DFT results

rhombohedral Li2HfCl6 (space group R-3, No. 148), -3% uniaxial strain along [11-20] by r2SCAN+rVV10 → mean atomic volume 22 Å^3/atom
gray As (space group R-3m) by PET-OMAD-S (machine-learned potential) → mean atomic volume 21 Å^3/atom [lab value: volume = 21.52 Å³/atom (299 K, diffraction)]
tetragonal Y3Au2Ga (space group P4/mmm, No. 123), +0.75% uniaxial strain along [100] by LDA → mean atomic volume 22 Å^3/atom
tetragonal Ag5Al (space group P4/mmm, No. 123) by HSE06 → mean atomic volume 17 Å^3/atom
orthorhombic BaSi2 (space group Pnma, No. 62), +1.6% biaxial strain in the (010) plane by PBEsol → mean atomic volume 28 Å^3/atom [lab value: unstrained BaSi2 (Pnma): volume = 29.03 Å³/atom (diffraction)]
tetragonal NaPdPS4 (space group I4/mcm, No. 140) by MACE-MPA-0 (machine-learned potential) → mean atomic volume 25 Å^3/atom [lab value: volume = 23.33 Å³/atom (diffraction)]
BaCa2SeO6 (space group R-3), -1% biaxial strain in the (0001) plane by HSE06 → mean atomic volume 14 Å^3/atom
orthorhombic BaSn2 (space group Pnma, No. 62) by PET-OMAD-S (machine-learned potential) → mean atomic volume 35 Å^3/atom [lab value: BaSn2 (P-3m1): volume = 34.65 Å³/atom (293 K, diffraction)]
cubic ZnZrRuRh (space group F-43m, No. 216) by r²SCAN → mean atomic volume 15 Å^3/atom
B20 RuGe (space group P213), -1% uniaxial strain along [001] by PBEsol → mean atomic volume 14 Å^3/atom
rhombohedral PbSnSSe (space group R3m, No. 160), at 4.5 GPa by SevenNet-0 (machine-learned potential) → mean atomic volume 25 Å^3/atom
orthorhombic Ta4Nb4CoRu (space group Cmmm, No. 65) by PET-OMat-S (machine-learned potential) → mean atomic volume 17 Å^3/atom
trigonal Pb3Hg3Se5Te (space group P3m1, No. 156) by PBEsol → mean atomic volume 34 Å^3/atom
tetragonal Ga2SbS4 (space group I4/m, No. 87), +0.8% biaxial strain in the (001) plane by PBEsol → mean atomic volume 23 Å^3/atom
monoclinic Li2MgSnSe4 (space group P2/m, No. 10) by PET-OMat-S (machine-learned potential) → mean atomic volume 21 Å^3/atom
trigonal HfPtSSe3 (space group P3m1, No. 156) by r2SCAN+D3(BJ) → mean atomic volume 23 Å^3/atom
tetragonal Mg3BN3 (space group P4/mmm, No. 123), at 12 GPa by HSE06 → mean atomic volume 10 Å^3/atom [lab value: Mg3BN3 (P63/mmc) at ambient pressure: volume = 12.46 Å³/atom (diffraction)]
triclinic TaV3O10 (space group P1, No. 1) by HSE06 → mean atomic volume 11 Å^3/atom
rhombohedral Sn2GePb2 (space group R-3m, No. 166) by PBEsol → mean atomic volume 35 Å^3/atom
SrMgAu2In2 (space group P-3m1) by LDA → mean atomic volume 23 Å^3/atom
tetragonal CaTi2Pt2 (space group I4/mmm, No. 139) by r2SCAN+SOC → mean atomic volume 20 Å^3/atom
cubic Ca2AuSi (space group Fm-3m, No. 225) by r2SCAN+SOC → mean atomic volume 23 Å^3/atom
Cd2GeSiP4 (space group I-4) by HSE06 → mean atomic volume 22 Å^3/atom
Pb2Se3S (space group R-3m) by PET-OMat-S (machine-learned potential) → mean atomic volume 29 Å^3/atom
orthorhombic TiFe5 (space group Cmmm, No. 65) by r²SCAN (remark: doubtful) → mean atomic volume 12 Å^3/atom
orthorhombic BaSr3ZnAu (space group Pmm2, No. 25) by MACE-MPA-0 (machine-learned potential) → mean atomic volume 40 Å^3/atom
tetragonal MgZrRh (space group P4/nmm, No. 129) by r²SCAN → mean atomic volume 18 Å^3/atom
tetragonal Pd4NiAu (space group P4/mmm, No. 123) by r2SCAN-L → mean atomic volume 15 Å^3/atom
Sr2CaAl (space group P4mm) by PBEsol+D3(BJ) → mean atomic volume 36 Å^3/atom
tetragonal YAsTe (space group P4/nmm, No. 129), at 1.5 GPa by AM05 → mean atomic volume 24 Å^3/atom
anti-CdI2-type Ti2O (space group P-3m1), -2% uniaxial strain along [1-100] by HSE06 → mean atomic volume 12 Å^3/atom
rhombohedral Ba3La4O9 (space group R3, No. 146) by PBEsol → mean atomic volume 19 Å^3/atom